DFT results

compound  symmetry  method  θD^el [K]  measured
zinc-blende GeSi  -  GFN1-xTB (tight binding)  383.4  -
O4SiSn  #3  SevenNet-0+D3(BJ) (machine-learned potential)  249.4  -
AlGaIn2O6  #146  MACE-MPA-0+D3(BJ) (machine-learned potential)  541.9  -
BaO6SnSrZr  #47  rigid-ion Morse (force field)  534.9  -
PbSbAsO6  P312  PBE  367.5  -
NaLi3Nb4O12  C2  PBEsol  402.8  -
ClFeP  #31  PBE  478.1  -
AlCo  #123  LDA  648.3  AlCo (Pm-3m): Debye temperature 630 K (calorimetric, adiabatic low-temperature calorimetry)
GaInS3  #155  PBEsol  300.0  -
C2InV  #160  PBEsol  398.9  -
Mg2N4SiSn  #7  PET-OMAD-S (machine-learned potential)  610.7  -
In4P3As  Cm  PET-MAD-S 1.6 (machine-learned potential)  270.6  -